Crystal  Symmetry  Method  Volume [Å^3/atom]  lab value
Sr5Ti4NbN10  No. 85  r2SCAN+rVV10  14.6  -
NaCaHO  No. 129  r2SCAN+rVV10  13.6  -
Sc15VReRu8Pt7  No. 160  PBEsol  16.2  -
Mg6RhSn10SbO30  Cm  HSE06  12.8  -
Ba11Hf5S23  No. 2  r2SCAN+rVV10  27.5  -
CaTi5O11  No. 62  r2SCAN  11.9  -
VWNi2B2  No. 31  r2SCAN  9.8  -
BC35N2  No. 8  r2SCAN+rVV10  8.6  -
La3ZnAlSeS6  No. 173  r2SCAN+rVV10  23.4  -
Ba2Bi2O5  No. 14  HSE06  19.1  -
Ta2RuAu  No. 129  r2SCAN  16.8  -
Co3Au2HgSn2  No. 69  r2SCAN  17.8  -
NaTi2TaC2O2  No. 166  r2SCAN  10.6  -
Na3Ga(HPO4)(PO4)(OH)  No. 12  r2SCAN  11.3  -
KMoO2  No. 166  r2SCANh  13.3  -
anti-K2NiF4-type Ba4Sb2O  -  r2SCAN  36.5  volume = 33.55 Å³/atom (diffraction)